| Crystal | Symmetry | Case | experiment | Method | Calculated bandgap [eV] |
|---|---|---|---|---|---|
| orthorhombic As3 Ga2 In1 | C222, No. 21 | - | - | r2SCAN | 0.48 |
| CaAl2O4 | P21/m | -0.8% biaxial strain in the (001) plane | - | r2SCAN+rVV10 | 5.55 |
| orthorhombic Mo1 O6 W1 | Pma2, No. 28 | - | - | HSE06 | 2.59 |
| cubic Cu1 Ir2 Ta1 | Fm$\bar{3}$m, No. 225 | - | - | HSE06 | 0.00 |
| trigonal La1 P2 Pt2 Sr1 | P$\bar{3}$m1, No. 164 | - | - | vdW-DF2 | 0.00 |
| monoclinic Cd1 Li1 Na1 O2 | C2/m, No. 12 | - | - | HSE06 | 2.45 |
| rhombohedral Br6 Mg1 Sn1 | R$\bar{3}$, No. 148 | - | - | LDA | 1.12 |
| TiNbCN | I-4m2 | - | - | LDA | 0.00 |
| AlVO4 | P2/c | - | - | r2SCAN | 1.79 |
| rhombohedral Cd1 Ga1 P1 Se1 | R3m, No. 160 | - | - | PBEsol | 0.61 |
| rhombohedral Al4 Ga3 In1 N8 | R3m, No. 160 | - | - | PBEsol | 1.25 |
| Ag2ScInS4 | I-4 | +2.4% shear strain between [001] and [100] | - | vdW-DF-C09 | 1.57 |
| trigonal Br1 Sb1 Te1 | P3m1, No. 156 | - | - | HSE06+D3(BJ) | 1.11 |
| La2PdCuGe2 | P-6m2 | at 6 GPa | - | HSE06 | 0.00 |
| tetragonal Cu6 Se8 Ta1 V1 | P$\bar{4}$m2, No. 115 | - | - | HSE06 | 1.91 |
| triclinic Mg1 S1 Se1 Zn1 | P1, No. 1 | (001) in-plane biaxial strain of +1.2% | - | B3LYP | 3.26 |
| tetragonal Sc1 Zr2 | I4/mmm, No. 139 | - | - | LDA | 0.00 |
| trigonal Bi1 F6 Hg1 Rb1 | P312, No. 149 | - | - | HSE06 | 4.95 |
| Cs2SrOsO6 | Fm-3m | on the lattice of Rb2SrOsO6 | - | r2SCAN+D3(BJ) | 1.46 |
| tetragonal Au2 N1 Sr4 | I4/mmm, No. 139 | - | - | HISS | 0.00 |
| tetragonal Al2 S1 Si1 | I$\bar{4}$2d, No. 122 | -1% strain applied along the [100] axis | - | HSE06 | 1.74 |
| monoclinic Cd1 Hg2 Mg3 Se6 | C2/m, No. 12 | - | - | PBEsol+D3(BJ) | 0.82 |
| orthorhombic Ag1 Na1 Rb2 Te4 Ti1 | C222, No. 21 | - | - | PBEsol | 0.84 |
| trigonal Se2 Te4 Ti3 | P$\bar{3}$m1, No. 164 | - | - | HSE06+D3(BJ) | 0.00 |
| Mg2C | Fm-3m | +2.25% biaxial strain in the (110) plane, other dimensions held | - | HSE06 | 1.31 |
| Ga3NAs2 | P3m1 | at 3 GPa | - | PBEsol | 0.00 |
| B1 barium oxide | - | - | band gap = 3.95 eV | PBEsol | 1.88 |
| Sn2Y2Cu2As3P | Cm | - | - | MS-PBEl | 0.00 |
| rhombohedral Al4 As3 In3 P4 | R3m, No. 160 | lattice parameters set to In$_{3}$Al$_{4}$P$_{4}$Sb$_{3}$ values | - | HSE06 | 0.90 |
| monoclinic Hf4 O9 Sn1 | C2, No. 5 | - | - | DD-RSH-CAM | 5.75 |
| alpha-quartz silica | - | - | band gap = 9.0 eV (quartz, approximate) | vdW-DF2 | 5.49 |
| monoclinic LiBO$_{2}$ (lithium metaborate) | Cc, No. 9 | - | LiBO2 (P21/c): optical gap = 7.56 eV (vacuum-UV transmission cutoff) | GW (G0W0@r2SCAN) | 8.14 |